Simulation summary

| crystal | symmetry | system | functional | remark | volume per atom [Å^3/atom] | experiment |
|---|---|---|---|---|---|---|
| L21 YAg2In | - | - | PET-OMAD-S (machine-learned potential) | - | 20.3 | volume 20.66 Å³/atom (diffraction) |
| inverse perovskite Sc3InN | - | - | PBEsol | - | 17.2 | volume 17.60 Å³/atom (diffraction) |
| cubic InP | F-43m | - | rSCAN | - | 25.6 | volume 25.03 Å³/atom (diffraction) |
| GaAlP2 | P3m1 | - | r2SCAN+D4 | - | 20.2 | - |
| face-centered cubic Ti | - | -0.8% biaxial strain in the (111) plane | optB86b-vdW | - | 16.7 | unstrained Ti (P63/mmc): volume 17.66 Å³/atom (diffraction) |
| SrMg3O4 | Pm-3m | - | PBE | - | 12.4 | - |
| WMoSi | F-43m | - | PET-OMat-S (machine-learned potential) | - | 17.8 | - |
| cubic BaF2 | - | at 2 GPa | r2SCAN | - | 19.3 | BaF2 (Fm-3m) at ambient pressure: volume 19.86 Å³/atom (diffraction) |
| hexagonal diamond Si | P63/mmc | at 4 GPa | PET-OMat-S (machine-learned potential) | - | 19.6 | Si (Fd-3m) at ambient pressure: volume 20.02 Å³/atom (300 K, diffraction) |
| cubic K3Sb | Fm-3m | - | r2SCAN | - | 37.8 | volume 38.29 Å³/atom (diffraction) |
| Li2CaGeO4 | I-42m | +1.5% biaxial strain in the (001) plane | rigid-ion Morse (force field) | - | 11.1 | unstrained Li2CaGeO4 (I-42m): volume 10.89 Å³/atom (diffraction) |
| Hf2TaNbC4 | P4/mmm | - | PBEsol | - | 11.5 | - |
| B2 RuGa | Pm-3m | +2% biaxial strain in the (110) plane | PET-MAD-S 1.6 (machine-learned potential) | - | 13.8 | unstrained RuGa (Pm-3m): volume 13.64 Å³/atom (diffraction) |
| CsInSe2 | I4/mcm | - | LDA | - | 30.3 | - |
| tetragonal LaC2 | I4/mmm | - | WC | - | 16.6 | volume 16.95 Å³/atom (diffraction) |
| CsCl-type IrAl | - | -1.5% biaxial strain in the (001) plane | optB86b-vdW | - | 13.5 | - |
| Na3OI | Pm-3m | - | MACE-MPA-0 (machine-learned potential) | - | 21.5 | - |
| Pt | Fm-3m | at 20 GPa | SevenNet-0 (machine-learned potential) | - | 14.7 | Pt (Fm-3m) at ambient pressure: volume 15.08 Å³/atom (diffraction) |
| half-Heusler VFeSb | - | at 8 GPa | PBEsol | - | 15.0 | - |
| 2H-SnS2 | - | -1% biaxial strain in the (0001) plane | SevenNet-l3i5+D3(BJ) (machine-learned potential) | - | 22.3 | - |
| PtCu2Al | Fm-3m | - | PW91 | - | 13.6 | - |
| BeZnSeTe | P3m1 | -1% biaxial strain in the (0001) plane | PBEsol | - | 21.8 | - |
| zinc-blende ZnTe | - | - | PBEsol | - | 27.9 | volume 28.08 Å³/atom (diffraction) |
| LiBC | P63/mmc | at 12 GPa | PET-MAD-S 1.6 (machine-learned potential) | - | 6.9 | - |
| CsLi3F4 | Pm-3m | - | PBE | - | 17.2 | - |
| rock-salt SrSe | Fm-3m | -1.5% biaxial strain in the (001) plane | r2SCAN | - | 30.1 | unstrained SrSe (Fm-3m): volume 30.23 Å³/atom (diffraction) |
| CsCl-type RuSi | - | - | r2SCAN | - | 12.3 | - |
| Ga3NP2 | I-4m2 | - | PET-OMat-S (machine-learned potential) | - | 17.5 | - |
| NiAs-type SnCu | - | -2.4% biaxial strain in the (0001) plane | r2SCAN | - | 18.0 | unstrained SnCu (P63/mmc): volume 19.33 Å³/atom (diffraction) |
| FeSi-type PtAl | - | at 7.5 GPa | LDA | - | 13.7 | - |
| SrSi2 | P6/mmm | - | PBE | - | 22.9 | SrSi2 (P4332): volume 23.26 Å³/atom (diffraction) |
| BP | P6_3/mmc | - | SevenNet-l3i5 (machine-learned potential) | doubtful: it relaxed to a cell whose proportions differ from the given one's by over 8% | 10.4 | BP (F-43m): volume 11.77 Å³/atom (diffraction) |